When GaAs (F-43m) is measured, the volume is 22.59 Å³/atom (diffraction). Calculations on rock-salt GaAs [Fm-3m, #225] with LDA yield a mean atomic volume of 18.3 Å³/atom.
With rVV10, we obtain for LaHCl2 [R3m, #160] an electron effective mass of 4.35 m₀.
Calculations on L12 Pd3Ag with rev-vdW-DF2 yield a calculated E_gap of 0.00 eV.
Calculations on Co3Si [P63/mmc] (+1% biaxial strain in the (10-10) plane) with LDA yield a density of electronic states g(E) within roughly 0.2 eV on either side of the Fermi level of 1.116 states/eV per atom, a strain-induced change in total energy of 3.174 meV per atom and an avg. in-plane stress (+ = tension) of 5.423 GPa.
Calculations on C40 VSi2 [P6222] (+1.5% shear strain between [11-20] and [1-100]) with SevenNet-l3i5 (machine-learned potential) (remark: without LO-TO splitting) yield a maximum zone-center phonon frequency (no LO-TO splitting) of 399 cm-1.
In the lab, unstrained MgMoN2 (P63/mmc) shows a = 2.911, c = 10.55 Å (powder XRD). Calculations on MgMoN2 [P63/mmc, #194] (-0.8% strain applied along the [11-20] axis) with r2SCAN yield a unit cell dimension a of 2.910 angstrom, a c-axis length of 10.53 angstrom, a theoretical density of 6.410 g/cm^3, an average distance from each atom to its closest neighbor of 2.121 angstrom, a smallest first-neighbour distance of nitrogen of 2.114 angstrom and a largest N–ligand distance in the first coordination shell of 2.151 angstrom.
With TASK, we obtain for CdInSbSe [R3m, #160] an electron effective mass of 0.08 m₀.
Calculations on Mg2PtPd [P4/mmm, #123] with WC+SOC yield a density of electronic states g(E) within roughly 0.2 eV on either side of the Fermi level of 0.228 states/eV per atom and a mean carrier speed at the Fermi energy of 10.32 10⁵ m/s.
Calculations on Al7P2As3Sb2 [R3m, #160] with PET-OMAD-S+D3(BJ) (machine-learned potential) yield a stiffness matrix element C44 of 30.01 GPa, a Poisson's ratio from the Hill-averaged bulk and shear moduli of 0.296, an empirically predicted hardness H_V of 4.962 GPa, a longitudinal acoustic velocity (polycrystalline average) of 5.536 km s⁻¹, a S-wave velocity of the polycrystalline material of 2.982 km s⁻¹ and a Debye characteristic temperature from elastic data of 348.1 K.
Calculations on H6O2ICl [R3m, #160] with rVV10 yield a lowest optical-branch frequency at the BZ center (negative for an imaginary mode) of 70.16 cm-1.
Calculations on Ta2NbCN2 [Pm, #6] with HSE06 yield a mean atomic volume of 11.5 Å³/atom.
With PBEsol, we obtain for K2CaTa2O7 [I4/mmm, #139] an electron effective mass of 0.43 m₀.
With HSE06, we obtain for Mo2RhCo [Pmmm, #47] a heat of formation of 0.13 eV/atom.
Calculations on Zr3MoW2Si3 [Amm2, #38] with r²SCAN+D3(BJ) yield a density of electronic states g(E) within roughly 0.2 eV on either side of the Fermi level of 0.947 states/eV per atom.
In experiments on Al2Se3 (defect wurtzite, P63mc), the band gap is 3.1 eV (300 K). Calculations on Al2Se3 [R-3m] with HSE06+D3 yield a calculated E_gap of 1.16 eV.
With AK13, we obtain for B7NAs6 [R3, #146] a harmonic average of the effective mass of holes over crystal directions of 0.344 m₀.
With LDA, we obtain for CdSnN2 [R-3m, #166] a heat of formation of -0.07 eV/atom.
With PBEsol, we obtain for Ba2Ag5LaSe5S [Cm, #8] (remark: without LO-TO splitting) a maximum zone-center phonon frequency (no LO-TO splitting) of 230 cm-1.
Calculations on FeSi2 [Fm-3m, #225] ((111) plane strained biaxially by +1%) with LDA yield a density of electronic states g(E) within roughly 0.2 eV on either side of the Fermi level of 0.836 states/eV per atom, a mean carrier speed at the Fermi energy of 4.155 10⁵ m/s, a strain-induced change in total energy of 1.721 meV per atom and an avg. in-plane stress (+ = tension) of 2.207 GPa.
With LDA, we obtain for Bi2Se2IBr [Pm, #6] (+0.8% strain applied along the [001] axis) a strain-induced change in total energy of 0.192 meV per atom and a uniaxial normal stress (compression negative) of 0.258 GPa.
Calculations on Pb4SnSe2Te3 [R3m, #160] with PBEsol (remark: doubtful: the gap is so narrow that the bands may be inverted) yield an electron effective mass of 0.11 m₀.
Calculations on Ga4B3Sb7 [R3m] with r2SCAN (remark: without LO-TO splitting) yield a maximum zone-center phonon frequency (no LO-TO splitting) of 549 cm-1.
Calculations on YRhP [P-62m] with vdW-DF-cx (remark: doubtful: it includes the strain energy of another functional's geometry) yield a heat of formation of -1.30 eV/atom.
Calculations on AgBO2 [C2/m, #12] with LDA yield a calculated E_gap of 1.67 eV.
In the lab, CuO (C2/c) shows a volume of 10.13 Å³/atom (diffraction). Calculations on CuO [P42/mmc] with optB88-vdW yield a mean atomic volume of 11.1 Å³/atom.
When MgSiO3 (phase not stated) at ambient pressure is measured, the density is 3.16 g/cm³. Calculations on MgSiO3 [R32] (at 8 GPa) with r2SCAN yield a unit cell dimension a of 4.782 angstrom, a c-axis length of 12.65 angstrom, a theoretical density of 3.992 g/cm^3, an average distance from each atom to its closest neighbor of 1.819 angstrom, a smallest first-neighbour distance of magnesium of 1.912 angstrom and a largest Mg–ligand distance in the first coordination shell of 2.128 angstrom.
With HSE06, we obtain for thortveitite (Sc2Si2O7) [C2/m] a calculated E_gap of 6.41 eV.
With rMS-RPBEl, we obtain for NbPd [Pmma, #51] a calculated E_gap of 0.00 eV.
Calculations on Mg2LaHg2 [Fmmm, #69] with r2SCAN yield a density of electronic states g(E) within roughly 0.4 eV on either side of the Fermi level of 0.668 states/eV per atom and a maximum phonon frequency at Γ (simulation cell) of 261.0 cm-1.
Calculations on Li3H2F [P-3m1, #164] with r2SCAN yield a low-frequency dielectric constant of 11.0.
Calculations on H4SnP2F2 [C2/m] (-1% biaxial strain in the (001) plane) with DD-PBE0 yield a calculated min. direct gap of 3.130 eV.
Calculations on CaZn2O3 [Immm, #71] with r²SCAN+D3(BJ) (remark: doubtful: it includes the strain energy of another functional's geometry) yield a heat of formation of -2.12 eV/atom.